Calculated properties

According to r2SCAN+rVV10, the hexagonal BaTiSe3(10-10) surface has an electron work function of 4.29 eV.

According to r2SCAN meta-GGA, the 3C-SrIrO3(011) surface has an electron work function of 3.87 eV. As measured, SrIrO3 (orthorhombic perovskite, Pnma) has a work function of 5.3 eV (film, XPS secondary electron cut-off).

At the r2SCAN+rVV10 level, the Fe1 La6 Tl2(110) surface (space group C2/m, #12) (no spin) shows an electron work function of 2.93 eV.

According to r2SCAN+rVV10, the α-Ti3SiC2(10-10) surface has an electron work function of 4.06 eV. Measurements on Ti3SiC2 (P63/mmc) find a work function of 5.07 eV.